DFT results

Compound  Space group  System  Method  Formation energy per atom [eV/atom]  experiment
MnFeCo2  No. 225  -  DFT (r2SCAN)  -0.2  -
Cu24MnSn3W4S32  No. 121  -  DFT (r2SCAN)  -0.4  -
Pt8Ge  No. 139  -  DFT (r2SCAN)  -0.1  -
T2-phase Ta5GeB2  -  -  DFT (r2SCAN)  -0.7  -
perovskite sodium magnesium trifluoride  No. 62  -  r2SCAN+rVV10  -3.5  formation enthalpy = -1716 kJ/mol (298 K)
Co16Ru47Zn  No. 8  -  DFT (r2SCAN)  0.1  -
Hf4BN2  No. 63  -  DFT (r2SCAN)  -1.4  -
OsAl6  No. 63  -  DFT (r2SCAN)  -0.3  -
CuHgInTe3  No. 20  -  r2SCAN+rVV10  -0.3  -
Cu16H  Im-3m  no spin  DFT (r2SCAN)  0.0  -
Mn8Fe24Si32C  No. 146  spin-unpolarized  DFT (r2SCAN)  -0.2  -
KBiTe2  No. 166  -  DFT (PBEsol)  -0.6  -
MgNi5As2  No. 11  -  DFT (r2SCAN)  -0.2  -
Ca2ScNbO6  No. 14  -  DFT (r2SCAN)  -3.4  -
RbBaPS4  Pnma  -  DFT (r2SCAN)  -1.4  -
BeZn15Ge16P32  No. 82  -  DFT (r2SCAN)  -0.3  -
TaTe2  P63/mmc  -  DFT-LDA  -0.3  -
Hf3In4  P4/mbm  -  DFT (PBEsol)  -0.1  -
Sc2Rh5Sn  Pbam  -  DFT (r2SCAN)  -0.8  -
Zn8SbP7Se8S16  No. 8  -  r2SCAN+D4  -0.4  -
NdZnPO  No. 166  -  DFT (r2SCAN)  -2.0  -
Bi24PdSb7S48  No. 1  -  r2SCAN+rVV10  -0.4  -
NaSbBr4  P2/c  -  r2SCAN+rVV10  -1.0  -
delta-Ni5Ga3  -  -  DFT (r2SCAN)  -0.4  -